Computed values

## SrCa2O3 (strontium calcium oxide) [P-3m1, No. 164]
LDA results
remark: without LO-TO splitting
top zone-centre optical mode: 507 cm-1

## BaCaS2 (barium calcium sulfide) [R-3m, No. 166]
r2SCAN results
remark: without LO-TO splitting
top zone-centre optical mode: 250 cm-1

## Ca4Cu3AuGa2 intermetallic [Cm, No. 8], (001) in-plane biaxial strain of +1%
PET-MAD-S 1.6 (machine-learned potential) results
remark: without LO-TO splitting
top zone-centre optical mode: 211 cm-1

## Ti3Pt4 intermetallic [I4/mmm, No. 139], uniaxial [100] strain of -0.8%
r2SCAN results
remark: without LO-TO splitting
top zone-centre optical mode: 272 cm-1

## CsK4CuO2S [P4/mmm, No. 123], lattice fixed to that of RbK4CuO2S
MACE-MPA-0 (machine-learned potential) results
remark: without LO-TO splitting
top zone-centre optical mode: 658 cm-1

## In2B3N5 [I-4m2, No. 119]
HSE06 results
remark: without LO-TO splitting
top zone-centre optical mode: 1071 cm-1

## BePb3S2Te2 [R3m, No. 160]
PBEsol results
remark: without LO-TO splitting
top zone-centre optical mode: 478 cm-1

## CaF2 [Fm-3m]
AM05 results
remark: without LO-TO splitting
top zone-centre optical mode: 313 cm-1
experiment: highest zone-centre phonon = 320 cm⁻¹ (fluorite, Raman spectroscopy)

## LaCuTe (lanthanum copper telluride) [P-6m2, No. 187]
PBEsol results
remark: without LO-TO splitting
top zone-centre optical mode: 203 cm-1

## GePb5C2 [P3m1, No. 156]
r2SCAN results
remark: without LO-TO splitting
top zone-centre optical mode: 702 cm-1

## Ti3Te (titanium telluride) [Cmcm, No. 63]
HSE06 results
remark: without LO-TO splitting
top zone-centre optical mode: 300 cm-1

## ZnSb2 (zinc antimonide) [I4122, No. 98], lattice fixed to that of CdSb2
r2SCAN results
remark: without LO-TO splitting
top zone-centre optical mode: 168 cm-1

## Ga2AlPSb2 [P3m1]
r2SCAN results
remark: without LO-TO splitting
top zone-centre optical mode: 352 cm-1

## Hf3Se4Te2 [C2/m], -3% biaxial strain in the (100) plane
rVV10 results
remark: without LO-TO splitting
top zone-centre optical mode: 205 cm-1

## Ag2AsS3 [Imm2]
HSE06 results
remark: doubtful: it relaxed to a cell whose proportions differ from the given one's by over 8%; without LO-TO splitting
top zone-centre optical mode: 397 cm-1

## MgLaNO [Pmc21, No. 26]
r2SCAN results
remark: without LO-TO splitting
top zone-centre optical mode: 539 cm-1